Al2Ir3Mn (P4/mmm, No. 123) by r2SCAN (remark: not the ground state; without LO-TO splitting) => top zone-centre optical mode 416 1/cm
Co2MgTa (Fm-3m, No. 225) by r2SCAN => average DOS within approximately ±0.2 eV of the Fermi level 0.347 states/eV per atom, average Fermi velocity 4.441 10⁵ m/s, degree of spin polarisation around EF 91.17 %, G_Hill 97.52 GPa, VRH Young's modulus 246.2 GPa, C11 280.8 GPa
AuHg2GaSe3S (Cm) by r2SCAN => enthalpy of formation -0.32 eV atom⁻¹
Ti2NbVO8 (P2/m) by PBEsol+DMFT => max. long-lived d moment (PM state) 1.910 Bohr magnetons, maximum instantaneous local moment of a d shell 2.151 Bohr magnetons
Mo4TaW5 (P4/mmm, No. 123), (001) biaxial strain, ε = +1.5% by LDA (remark: doubtful) => average DOS within approximately ±0.2 eV of the Fermi level 0.571 states/eV per atom
Au3In4Sn (P4mm, No. 99), keeping the Cu3In4Sn lattice by r2SCAN => average nearest-neighbour interatomic distance 2.932 Å, first-shell ⟨d⟩ at the Au site 3.013 Å
CrO6SbSr2 (C2/m, No. 12), magnetic configuration: parallel by LDA => largest local magnetic moment (spin contribution) 2.614 Bohr magnetons [observed: CrO6SbSr2 (P-1): ordered moment 2.368 μB (for Cr, 2 K, neutron powder diffraction)]
alpha-nitrogen (N), at 4 gigapascals by rev-vdW-DF2 => calculated band gap 6.36 eV [observed: N2 (Pa-3): optical gap 8.5 eV (film, 6 K, VUV absorption)]